First-principles data

C40 CrSi$_{2}$, point defect Ru$_{Si}$, 1 in 18 by DFT-r2SCAN -> lattice constant a 4.413 Å, lattice constant c 6.284 Å, mean distance from the doped site to its 10 nearest neighbours 2.531 Å, change in volume per atom 1.653 %
hexagonal HfFePd$_{6}$ (No. 194) by DFT-r2SCAN -> lattice constant a 5.576 Å, lattice constant c 9.011 Å
rhombohedral Fe$_{2}$Co$_{2}$Al (No. 166) by DFT-PBEsol -> lattice constant a 3.953 Å, lattice constant c 12.34 Å, density 7.653 g/cm³, mean distance to the nearest neighbour 2.410 Å, shortest distance between two atoms 2.404 Å
hexagonal Nb$_{3}$Se$_{4}$ (No. 176), point defect Li$_{Nb}$, 1 in 12 by DFT-PBEsol -> lattice constant a 10.02 Å, lattice constant c 3.463 Å, mean distance from the doped site to its 8 nearest neighbours 2.744 Å, change in volume per atom 0.815 %
MgPt2Zn2Ga2 (R-3m), Al substituting for Pt, 1 in 8 by DFT-r2SCAN -> lattice constant a 4.320 Å, lattice constant c 20.92 Å, mean distance from the doped site to its 11 nearest neighbours 2.832 Å, change in volume per atom 1.381 %
MgCu2SnSe4 (P-42m), I substituting for Se, 12.5% I by DFT-r2SCAN -> lattice constant a 5.874 Å, lattice constant c 5.807 Å, mean distance from the doped site to its 4 nearest neighbours 2.911 Å, change in volume per atom 4.341 %
chalcopyrite ZnSiP2 (I-42d) by DFT-r2SCAN -> lattice constant a 5.377 Å, lattice constant c 10.47 Å [experiment: a = 5.4, c = 10.44 Å]
triclinic VMo$_{2}$S$_{4}$ (No. 2) by DFT-PBEsol -> lattice constant a 3.140 Å, lattice constant b 5.949 Å, lattice constant c 6.487 Å
delta′-Ti$_{2}$N (No. 141), point defect In$_{Ti}$, 1 in 20 by DFT-r2SCAN -> lattice constant a 4.157 Å, lattice constant c 8.851 Å, mean distance from the doped site to its 3 nearest neighbours 2.326 Å, change in volume per atom 1.355 %
tetragonal ZnIn$_{2}$GeN$_{4}$ (No. 121), point defect Au$_{Zn}$, 1 in 4 by DFT-r2SCAN -> lattice constant a 4.842 Å, lattice constant c 9.292 Å, mean distance from the doped site to its 4 nearest neighbours 2.265 Å, change in volume per atom 1.749 %
monoclinic GeSi$_{5}$ (No. 3), point defect In$_{Ge}$, 1 in 8 by DFT-r2SCAN -> lattice constant a 5.490 Å, lattice constant b 5.502 Å, lattice constant c 8.685 Å, mean distance from the doped site to its 4 nearest neighbours 2.530 Å, change in volume per atom 0.981 %
NiRh2Al3 (P-3m1) by DFT-r2SCAN -> lattice constant a 4.167 Å, lattice constant c 5.118 Å
cubic Ti$_{3}$Sn (No. 221), vanadium on the Sn site, 1 in 8 by DFT-r2SCAN -> lattice constant a 4.141 Å, mean distance from the doped site to its 12 nearest neighbours 2.820 Å, change in volume per atom -1.223 %
monoclinic YSc$_{4}$AlN$_{6}$ (No. 8) by DFT-r2SCAN -> lattice constant a 16.49 Å, lattice constant b 3.175 Å, lattice constant c 5.579 Å
Sn2BiTaO6 (R3) by r²SCAN+rVV10 -> lattice constant a 5.546 Å, lattice constant c 19.88 Å
IrZn$_{2}$Ge, thin (0001)-oriented layer, about 8 Å thick (on the ordered crystal's own axes) by DFT-PBEsol -> lattice constant a 4.146 Å, mean distance to the nearest neighbour 2.492 Å, height between the outermost atoms 6.434 Å